compound & space group & system & expt. & method & remark & result \\
\hline
G-phase Ti$_6$Ni$_{16}$Ge$_7$ & - & Mn on the Ti site, 1 out of 6 & - & PBEsol & - & density of states within about 0.4 eV of the Fermi level 0.726 states/eV per atom; spin polarisation near the Fermi level 3.03 %; net spin moment of the cell 3.776 μB; largest spin moment on one atom 3.498 μB \\
antifluorite Na$_2$Se & - & - & volume 26.31 Å³/atom (diffraction) & r²SCAN & - & volume 25.8 Å³ per atom \\
O1 Tl2 & No. 166 & 2D form, 2L & - & PBE+D3 & - & ionization energy 4.69 eV \\
Fe2 Mg1 O3(001) & No. 139 & film thickness 19.3 Å & - & PBE & - & magnetic moment 1.33 μB per atom \\
Ge1 O6 Ti2 & No. 5 & - & - & SevenNet-l3i5 (machine-learned potential) & - & formation energy -2.55 eV per atom \\
ordered Rb$_{0.75}$Na$_{0.25}$F & No. 221 & - & - & SCAN & doubtful: it includes the strain energy of another functional's geometry & energy of mixing from NaF and RbF in the Fm-3m structure 102.4 meV/atom \\
Cd1 S3 Te2 Zn4 & No. 160 & - & - & PBE+D3(BJ) & - & theoretical smallest direct gap 0.325 eV \\
Hf1 N4 Ti2 Zr1 & No. 166 & - & - & PBE & - & lattice constant a 3.134 Å; lattice constant c 30.46 Å \\
Ge1 Ir1 Pd1 & No. 129 & - & - & PBE & - & lowest optical phonon at the zone centre (negative if imaginary) 38.18 cm⁻¹ \\
ordered ZnS$_{0.5}$Se$_{0.5}$(010) & No. 8 & film thickness 3.9 Å & - & PBE & - & ionization energy 5.84 eV \\
ordered InSe$_{0.5}$S$_{0.5}$ & No. 156 & 2D form, 3L & - & PBE+D3(BJ) & doubtful & electron affinity 4.85 eV \\
C1 Hf1 N1 Ti1 & No. 160 & P on the C site, 1 out of 7 & - & LDA & - & density of states within about 0.4 eV of the Fermi level 0.309 states/eV per atom \\
Mo1 Nb1 Se4 & No. 51 & 2D form, 2L & - & PBE+D3(BJ) & - & cleavage energy 0.63 J/m² \\
ε-Lu$_2$S$_3$(0001) & - & film thickness 12.0 Å & - & HSE06@PBE & - & ionization energy 7.87 eV \\
Co3Se4 & C2/m & (001) surface, 15.8 Å film & - & LDA & doubtful & surface energy 1.45 J/m² \\
KNaTe & Pnma & (001) surface, 4.6 Å film & - & LDA & - & theoretical smallest direct gap 1.894 eV \\
S2 Se2 Sn1 Zr1 & No. 6 & - & - & PBE+D3(BJ) & - & mean spacing of the layers 5.903 Å \\
ThCr2Si2-type SrCo2P2 & I4/mmm & - & - & PBE & doubtful: it includes the strain energy of another functional's geometry & formation energy -0.84 eV per atom \\
Hf2 S6 Sn1 & - & 2D form & - & r²SCAN & - & electron affinity 5.38 eV \\
Ir1 Pt1 Si2 & No. 31 & - & - & LDA & - & density of states within about 0.4 eV of the Fermi level 0.147 states/eV per atom; shear modulus (Hill average) 108.5 GPa; Young's modulus (Hill average) 281.4 GPa; Poisson's ratio (Hill average) 0.296; longitudinal speed of sound in a polycrystal 5.406 km/s; transverse speed of sound in a polycrystal 2.908 km/s \\
Hf1 Pd1 Si1(001) & No. 62 & film thickness 3.8 Å & - & HSE03 & - & work function 3.60 eV \\
ordered Sb$_2$S$_{1.5}$Te$_{1.5}$ & - & neutral S on the Te site (site 1 of 3) in a sheet, supercell size: 20 atoms, reference: pure elements & - & PET-OMat-S (machine-learned potential) & - & formation energy -0.36 eV \\
O4 Si1 Ti1(010) & No. 65 & film thickness 9.5 Å & - & SevenNet-0+D3(BJ) (machine-learned potential) & - & surface energy 1.41 J/m² \\
3C-AlN(110) & - & film thickness 15.6 Å & AlN (P63mc): ionisation energy 9.5 eV (air-exposed epitaxial film, unchanged after sputter and anneal, synchrotron ARUPS) & PBE0@PBE & - & ionization energy 7.01 eV \\